Calculated properties

Ni6TlIn3 in P63/mmc was studied in DFT (PBE), where its net magnetic moment equals 0.0 μB/atom.
beta-NiZn in Pm-3m was studied in DFT (PBEsol) (remark: without LO-TO splitting), where its highest zone-center phonon frequency equals 252 cm-1.
Within DFT (PBEsol), Al$_2$GaInP$_4$ in P3m1 (under biaxial strain of +1.5% in the (0001) plane) is found to have a volume of 22 Å³/atom.
Within DFT (PBEsol), an atomically thin sheet of Cl$_2$Mg is found to have a lowest optical phonon at the zone centre (negative if imaginary) of 154.6 cm⁻¹.
Within DFT (r2SCAN), Nb$_3$Si$_4$Zr in Pmm2 (remark: doubtful: it includes the strain energy of another functional's geometry) is found to have a formation energy of -0.4 eV/atom.
SSeZn$_2$ in P3m1 ([11-20] axis strained uniaxially by +4.5%) was studied in DFT (PBE), where its lattice constant a equals 3.936 Å, its lattice constant c equals 6.421 Å, its density equals 4.526 g/cm³, its mean distance to the nearest neighbour equals 2.389 Å, its shortest distance from S to its first shell of neighbours equals 2.360 Å and its longest distance from S to its first shell of neighbours equals 2.430 Å.
Within DFT (PBEsol), KLaRu2O6 in I-42m (-1.5% biaxial strain in the (001) plane) is found to have a density of states within about 0.2 eV of the Fermi level of 0.589 states/eV per atom, a spin polarisation near the Fermi level of -10.95 %, a largest spin moment on one atom of 1.017 μB, an energy relative to the unstrained cell of 5.087 meV/atom and a mean in-plane stress, positive in tension of -4.559 GPa.
CGePb$_2$ in P3m1 was studied in DFT (PBEsol), where its formation energy equals 1.0 eV/atom.
Within DFT (r2SCAN), Th$_3$Tl$_5$ in Cmcm is found to have a lattice constant a of 10.36 Å, a lattice constant b of 8.404 Å, a lattice constant c of 10.47 Å, a density of 12.52 g/cm³ and a mean distance to the nearest neighbour of 3.166 Å.
Within SCAN, stumpflite (PtSb) is found to have a density of states within about 0.2 eV of the Fermi level of 0.445 states/eV per atom and a mean Fermi velocity of 7.575 10⁵ m/s.
Within DFT (PBE), Hf$_3$NbO$_8$ in P-4m2 is found to have a volume of 11 Å³/atom.
CsGe$_3$P$_3$ in Pmc2$_1$ was studied in DFT (LDA), where its mean electron effective mass equals 0.45 m_e.
Within rigid-ion Morse (force field), Al2ZrO5 in Cmcm (+1% biaxial strain in the (001) plane) is found to have a volume of 11 Å³/atom.
Within DFT (PBE), tetragonal perovskite O$_3$PbTi ([110] axis strained uniaxially by +1.5%) is found to have a lattice constant a of 3.872 Å, a lattice constant c of 4.678 Å, a density of 7.174 g/cm³, a mean distance to the nearest neighbour of 1.996 Å, a shortest distance from Ti to its first shell of neighbours of 1.745 Å and a longest distance from Ti to its first shell of neighbours of 1.745 Å. When unstrained O3PbTi (macedonite, tetragonal, P4mm) is measured, the density is 7.82 g/cm³ (natural mineral). When unstrained O3PbTi (tetragonal perovskite, P4mm) is measured, a = 3.902, c = 4.156 Å (single crystal, 298 K, neutron diffraction).
Cd$_2$HgS$_4$Zn in Cm was studied in DFT (PBEsol), where its volume equals 22 Å³/atom.
Within DFT (PBEsol), AlCuRu in Fmmm is found to have a volume of 13 Å³/atom.
1T-PtSe2 in P-3m1 was studied in optB88-vdW, where its density of states within about 0.2 eV of the Fermi level equals 0.184 states/eV per atom, its shear modulus (Hill average) equals 30.27 GPa, its Young's modulus (Hill average) equals 75.34 GPa, its elastic constant C11 equals 163.0 GPa, its elastic constant C12 equals 52.51 GPa and its elastic constant C13 equals 30.51 GPa.
Within DFT (r2SCAN), Bi$_2$O$_8$SbTa in Pmmm is found to have a volume of 14 Å³/atom.
Within DFT (PBEsol), C$_2$MoW in Pmm2 is found to have a density of 12.30 g/cm³, a mean distance to the nearest neighbour of 2.185 Å, a lattice constant a of 2.820 Å, a lattice constant b of 2.898 Å, a lattice constant c of 5.017 Å and a mean distance from the Mo site to its 6 nearest neighbours of 2.190 Å.
NaNbO$_2$S in P4/mmm (at 15 GPa) was studied in BLYP (remark: doubtful), where its mean electron effective mass equals 0.21 m_e.
Within DFT (PBEsol), BiBrO$_4$Sc$_2$ in P4/mmm is found to have a hole mass (harmonic mean over directions) of 1.230 m_e.
Within DFT (PBE), B6Fe2MnY4 in R-3m, no. 166 is found to have a lattice constant a of 5.347 Å and a lattice constant c of 22.15 Å.
Within rigid-ion Morse (force field), O$_4$SiSn in Fmmm is found to have a shear modulus (Hill average) of 15.93 GPa and a Young's modulus (Hill average) of 45.09 GPa.
Within PET-OMAD-S (machine-learned potential), Ga5AlN6 in Cm (+0.8% biaxial strain in the (001) plane) is found to have an energy relative to the unstrained cell of 1.495 meV/atom and a mean in-plane stress, positive in tension of 2.645 GPa.
Ga7P3Sb4 in R3m (+1% uniaxial strain along [0001]) was studied in BLYP+D3(BJ), where its theoretical band gap equals 0.0 eV.
Within revPBE, hexagonal Cl$_3$CsMg ((0001) biaxial strain, ε$_∥$ = -3.6%, ε$_⊥$ = 0) is found to have a theoretical smallest direct gap of 5.584 eV. Measurements on unstrained Cl3CsMg (P63/mmc) find a band gap of 8.5 eV.
Within DFT (PBE), an atomically thin sheet of MoSe$_4$W (biaxial strain ε$_∥$ = +4%) is found to have an energy relative to the unstrained cell of 39.54 meV/atom and a mean in-plane stress, positive in tension of 4.726 N/m.
ilmenite-type MnO$_3$Sn (+1.5% shear, axes [11-20] and [0001]) was studied in DFT (r2SCAN) (remark: not the ground state), where its net magnetic moment equals 1.0 μB/atom.
Within SevenNet-0 (machine-learned potential), CdHgSeTe in P3m1 is found to have a formation energy of -0.4 eV/atom.
Within DFT (LDA), BrRb in Pm-3m (remark: without LO-TO splitting) is found to have a highest zone-center phonon frequency of 89 cm-1. When BrRb (Fm-3m) is measured, the highest zone-centre phonon is 88 cm⁻¹ (film, far-infrared transmission).
Al$_3$CuNi in P3m1 (at 2.5 GPa) was studied in rSCAN, where its density of states within about 0.2 eV of the Fermi level equals 0.186 states/eV per atom.
Li$_2$NbO$_6$Ta in R3 (under biaxial strain of -0.75% in the (0001) plane) was studied in DFT (PBE), where its strain normal to the (0001) plane equals 0.218 %.